Simulation summary

Within r²SCAN, trigonal Al2Ge2Nd (space group P-3m1, #164) is found to have a volume of 22 Å³/atom. As measured, it has a volume of 21.57 Å³/atom (diffraction).
tetragonal S4SiTl4 (space group I-4, #82) was studied in r2SCAN+rVV10, where its volume equals 28 Å³/atom.
NaInO (space group Cmcm) was studied in r²SCAN, where its volume equals 17 Å³/atom.
orthorhombic GePtZn (space group Pnma, #62) was studied in GGA-PBEsol, where its volume equals 17 Å³/atom.